Calculated properties

* VNbMo$_{4}$ [P-3m1]: PET-OMat-S (machine-learned potential) bulk modulus 228 GPa
* Mg$_{3}$ZnSn$_{2}$O$_{8}$ [R-3m]: SevenNet-l3i5 (machine-learned potential) bulk modulus 137 GPa
* Fr2Au6SeS3 [Cm]: DFT (PBEsol) bulk modulus 12 GPa
* VMo [Pm-3m], (1+1) SL: PET-OMAD-S (machine-learned potential) bulk modulus 215 GPa
* Nb2AuC [R-3m]: MACE-MPA-0 (machine-learned potential) bulk modulus 134 GPa
* TaPd6Al [P4/mmm]: PET-OMat-S (machine-learned potential) bulk modulus 170 GPa
* AgBiSe [Pnma]: DFT (PBEsol) bulk modulus 34 GPa
* hexagonal CdSe, at p = 4 GPa: DFT (PBEsol) bulk modulus 70 GPa [experiment: CdSe (wurtzite, P63mc) at ambient pressure: bulk modulus 53 GPa]
* Ca2Sn4Se5S [Cmmm]: DFT (PBEsol) bulk modulus 55 GPa
* MgSn$_{3}$S$_{2}$Se$_{2}$ [R-3m]: PET-OMAD-S (machine-learned potential) bulk modulus 57 GPa
* InAlSe$_{2}$ [P-1]: r2SCAN meta-GGA bulk modulus 17 GPa
* ScAlO$_{3}$ [R3c]: PET-OMat-S (machine-learned potential) bulk modulus 178 GPa [experiment: ScAlO3 (Pnma): bulk modulus 218 GPa (isothermal equation of state from diffraction to 5.2 GPa)]
* MgSnN$_{2}$ [P3m1]: DFT-LDA bulk modulus 131 GPa
* LaZnGe [P6/mmm]: MACE-MPA-0 (machine-learned potential) bulk modulus 60 GPa
* Y$_{2}$AsSe [Pmmn]: PET-OMAD-S (machine-learned potential) bulk modulus 81 GPa
* BeHg$_{4}$Se$_{5}$ [I-4]: DFT (PBEsol) bulk modulus 56 GPa
* ScPtAgIn [F-43m]: DFT (PBEsol) bulk modulus 131 GPa
* ScZrAu$_{6}$ [P4/mmm]: PET-OMat-S (machine-learned potential) bulk modulus 110 GPa
* Pb2HfNbO6 [R3m]: SevenNet-l3i5 (machine-learned potential) bulk modulus 131 GPa
* Ba$_{2}$SrMg$_{2}$Bi$_{4}$ [C2/m]: DFT (PBEsol) bulk modulus 30 GPa
* Ti$_{4}$RuIrSi$_{4}$ [C2/m]: PET-MAD-S 1.6 (machine-learned potential) bulk modulus 161 GPa
* CuAl$_{2}$Ga$_{3}$O$_{8}$ [R3m]: MACE-MPA-0 (machine-learned potential) bulk modulus 180 GPa
* La3SnO [Pm-3m]: PET-OMAD-S (machine-learned potential) bulk modulus 68 GPa
* rock salt InN: r2SCAN meta-GGA bulk modulus 186 GPa [experiment: bulk modulus 170 GPa (rocksalt)]
* Zn2Sn2Bi2PAs [P1]: r2SCAN meta-GGA bulk modulus 51 GPa
* KRb2TlCl6 [R-3]: HISS bulk modulus 15 GPa
* CaZrPt$_{2}$Al [I-4m2]: DFT (PBEsol) bulk modulus 114 GPa
* RhNiCuGa [F-43m]: DFT (PBEsol) bulk modulus 205 GPa
* La6Al2CO [Fm-3m]: r2SCAN meta-GGA bulk modulus 65 GPa
* Cd2Zn4Se3Te3 [P3m1]: PET-OMAD-S (machine-learned potential) bulk modulus 50 GPa
* Tl$_{2}$BiAsTe$_{4}$ [P2/m]: r2SCAN meta-GGA bulk modulus 34 GPa
* ZrSHCl [R3m]: PET-OMat-S+D3(BJ) (machine-learned potential) bulk modulus 51 GPa